Computed values

Task: estimate the DFT (PBEsol) result for KLaTe<sub>2</sub> in R-3m (-2% uniaxial strain along [1-100]) (remark: without LO-TO splitting).
Answer: highest zone-center phonon frequency 149 cm⁻¹

Task: estimate the RPBE result for B2 HfRu in Pm-3m (remark: without LO-TO splitting).
Answer: highest zone-center phonon frequency 159 cm⁻¹

In the lab, unstrained AlSb (F-43m) shows a highest zone-centre phonon of 319 cm⁻¹ (infrared reststrahlen reflectivity).
Q: What does DFT (PBE) give for AlSb in Cmcm (-1.5% uniaxial strain along [010]) (remark: without LO-TO splitting)?
A: The highest zone-center phonon frequency is 243 cm⁻¹.

Task: estimate the PET-OMat-S (machine-learned potential) result for Cr3Ge2 in P-6m2 (remark: without LO-TO splitting).
Answer: highest zone-center phonon frequency 327 cm⁻¹